Mn4Ta2O9 in P-3c1; DFT-r2SCAN; largest atomic moment 4.14 μB; magnetisation 0.00 T; lead of parallel spins over the best other order -66 meV per magnetic atom [experimental value: ordered moment 4.8 μB (trigonal corundum-derived, for Mn, 1 K, powder neutron diffraction)]
AgAl3As2Te2 in P-4m2; a thermal average over PBEsol's bands (fitted to HSE06's, with spin-orbit coupling); electrons' conductivity mass on HSE06's bands 0.435 mₑ
BaZrN2 in P4/nmm; optB86b-vdW; net magnetic moment 0.00 μB per atom
Zn2GeSiN4 in P2_1; HSE06, with r²SCAN's spin-orbit correction; computed band gap in the photodiode 4.16 eV